DFT results

With SOGGA, we obtain for hexagonal YRh3Sn2 [P6mm] an E_form of -0.7 eV atom⁻¹.
With HSEsol, we obtain for cubic WGe [P213] (-4.5% uniaxial deformation along [111]) a mean atomic volume of 15 Å³/atom.
With PET-MAD-S 1.6 (machine-learned potential), we obtain for rhombohedral Sr3CaN2F2 [R-3m] (remark: doubtful: the cell and its end members may not have kept one structure) a mixing energy relative to Sr2NF and Ca2NF in the Fd-3m structure of 18.38 meV atom⁻¹.
Calculations on trigonal Sn2TiO4 [P-3m1] with r2SCAN meta-GGA yield a lowest Γ-point phonon frequency excluding acoustic modes (imaginary reported as negative) of -220.1 cm^-1.
Calculations on orthorhombic silicon carbide [Imm2] (at p = 15 GPa) with GW (G0W0@HSE06) yield a calculated E_gap of 1.3 eV. Measurements on SiC (4H, P63mc) at ambient pressure find a band gap of 3.26 eV (below 5 K).
With HSE06+D3(BJ), we obtain for monoclinic Al4Ga2N3P3 [Cm] a calculated E_gap of 0.0 eV.
Calculations on 2H-gallium(III) phosphide ((11-20)-plane biaxial strain: +3%, cell clamped out of plane) with PET-MAD-S 1.6 (machine-learned potential) yield an E(ε) − E(0) of 21.15 meV atom⁻¹ and an average in-plane stress (σ_xx + σ_yy)/2 (tensile > 0) of 5.243 GPa.
With PET-OMat-S (machine-learned potential), we obtain for half-Heusler HfRhAs [F-43m] (remark: doubtful) a mean κ_lat (T = 300 K) of 14.90 W m-1 K-1 and a κ_l,avg (300 K, no isotope scattering) of 14.96 W m-1 K-1.
With GW (G0W0@r²SCAN), we obtain for trigonal InGaAl6N8 [P3m1] a calculated minimum vertical band gap of 2.581 eV.
Calculations on D019 Fe3Sn [P63/mmc] (+2.4% (0001) biaxial strain) with r2SCAN meta-GGA yield a strain along the (0001) plane normal of -1.491 %.
With r2SCAN meta-GGA, we obtain for KNa2BN2 [I4/mmm] a calculated minimum vertical band gap of 2.862 eV.
Calculations on CuAuC8N6 [Cm] with r²SCAN+D3(BJ) (remark: doubtful: it relaxed to a cell whose proportions differ from the given one's by over 8%) yield a calculated E_gap of 3.0 eV.
Calculations on half-Heusler lithium zinc nitride with PET-OMAD-S (machine-learned potential) yield a bulk modulus K of 123 GPa.
With DFT (PBEsol), we obtain for hexagonal strontium telluride [P63/mmc] (at p = 1.5 GPa) a mean atomic volume of 35 Å³/atom.
With CHGNet 0.3.0 (machine-learned potential), we obtain for orthorhombic Tl3H2Cl [Immm] (at p = 1.5 GPa) a mean atomic volume of 22 Å³/atom.
Calculations on orthorhombic ScRhAgAu [Pmmm] with DFT (PBEsol) (remark: without LO-TO splitting) yield an ω_max(Γ) of 232 cm^-1.
With DFT (PBEsol), we obtain for orthorhombic indium titanate [Cmcm] an E_form of -2.1 eV atom⁻¹.
Calculations on orthorhombic Na2PtS2 [Immm] with OFR2 yield a directional harmonic mean hole mass ⟨1/m_h*⟩⁻¹ of 1.154 m_0.
Calculations on monoclinic Zr2HgI2Br2 [C2/m] with HISS yield a calculated E_gap of 1.1 eV.
With PET-OMat-S (machine-learned potential), we obtain for monoclinic MoGeSi [C2/c] an E_form of -0.2 eV atom⁻¹.
Calculations on rhombohedral Tl6WO12 [R-3] (using the Sc6WO12 cell parameters) with r2SCAN meta-GGA yield a calculated E_gap of 1.3 eV.
With DFT (PBEsol), we obtain for tetragonal Ag2InGaSe4 [I-4] a lowest Γ-point phonon frequency excluding acoustic modes (imaginary reported as negative) of 25.22 cm^-1.
With LC-ωPBE, we obtain for Ga2SeTe2 [Imm2] (+2% biaxial strain in the (001) plane) a calculated minimum vertical band gap of 6.394 eV. Experiment gives unstrained Ga2SeTe2 (defect zincblende with ordered vacancy planes, F-43m) a band gap of 1.22 eV (optical transmission and reflectance).
Calculations on hexagonal Au5Al [P-62m] with r²SCAN+SOC yield a N(E) within ~0.2 eV of E_F of 0.288 states/eV per atom.
Calculations on cubic Nb6RhPt [Pm-3] with DFT (PBEsol) yield a bulk modulus K of 222 GPa.
Calculations on trigonal GaBAs2 [P3m1] (+1.2% (0001) biaxial strain) with DFT (PBEsol) yield a mean atomic volume of 18 Å³/atom.
Calculations on rhombohedral Ga5N3As2 [R3m] (using the Ga5N3P2 cell parameters) with DFT (PBEsol) yield a lowest Γ-point phonon frequency excluding acoustic modes (imaginary reported as negative) of 34.65 cm^-1.
Calculations on orthorhombic FeCo2In2Ga2 [Fmmm] with HISS yield a calculated E_gap of 0.0 eV.
Calculations on CaCd2ZnTe4 [R3m] with SCAN+rVV10 yield an E_form of -0.7 eV atom⁻¹.
Calculations on CuInSn [P4/nmm] with HSE12 yield a calculated E_gap of 0.0 eV.
With HSE06 hybrid DFT, we obtain for Si9C [R3m] an E_form of 0.2 eV atom⁻¹.
With DFT (PBEsol), we obtain for monoclinic Ba2CaPb3S6 [C2/m] an ε_s of 30.